Simulation summary

r2SCAN+D3(BJ)-ATM gives Cs1 O8 S2 Sc1 [P-3m1, no. 164] a calculated smallest direct gap of 4.801 eV.

PBE0 gives Hf1 S8 Si2 Ti1 [I-4m2, no. 119] (-1.5% [100] uniaxial strain) a calculated smallest direct gap of 2.787 eV.

PBEsol predicts that Ag2ZnCl4 (silver zinc chloride) [I-4, no. 82] has a calculated smallest direct gap of 2.087 eV.

HSE12s predicts that Cu2 Ge1 S2 Te1 [Imm2, no. 44] (+1% [010] uniaxial strain) has a calculated smallest direct gap of 1.410 eV.

HSE06 gives silver tetracyanoborate [P-43m, no. 215] (-1% [001] uniaxial strain) a calculated smallest direct gap of 6.069 eV.

M08-SO predicts that AuGaTe2 (gold gallium telluride) [P1, no. 1] has a calculated smallest direct gap of 2.986 eV.

mBJ predicts that Ge2 Hf1 O8 Sn1 [P2/m, no. 10] has a calculated smallest direct gap of 3.243 eV.

HSE06 gives B2 Ba1 Hf1 O6 [R-3, no. 148] (+1% [11-20] uniaxial strain) a calculated smallest direct gap of 6.611 eV, an E_strain of 0.718 meV per atom and a longitudinal stress in uniaxial tension (+) or compression (−) of 1.797 GPa.

vdW-DF3-opt2 gives tellurium dioxide [Fdd2, no. 43] a calculated smallest direct gap of 3.928 eV. In the lab, TeO2 (alpha-TeO2 (paratellurite), P41212) shows a smallest direct gap of 3.79 eV (powder, diffuse reflectance spectroscopy).

HSE06 predicts that Cs6 O1 Po2 [P-3m1, no. 164] has a calculated smallest direct gap of 2.229 eV.

PBEsol predicts that Ag2 B2 S2 Se1 Te1 [C2, no. 5] ((001) in-plane biaxial strain of +2.4%) has a calculated smallest direct gap of 1.332 eV.

HSE06 predicts that Li1 P3 Si2 [Imm2, no. 44] has a calculated smallest direct gap of 0.763 eV.

N12-SX predicts that Na4RaP2 (sodium radium phosphide) [R-3m, no. 166] (-3% [1-100] uniaxial strain) has a calculated smallest direct gap of 1.378 eV, an E_strain of 4.904 meV per atom and a longitudinal stress in uniaxial tension (+) or compression (−) of -2.017 GPa.

HSE06 predicts that Ge2 Hg1 O6 Zn1 [R3, no. 146] has a calculated smallest direct gap of 2.458 eV.

r2SCAN gives NaLuTe2 (sodium lutetium telluride) [P-3m1, no. 164] a calculated smallest direct gap of 2.443 eV.

CAM-B3LYP gives wurtzite boron arsenide [P63mc, no. 186] (-3% [0001] uniaxial strain) a calculated smallest direct gap of 5.622 eV. Experiment gives unstrained BAs (F-43m) a smallest direct gap of 4.12 eV (298 K, ellipsometry).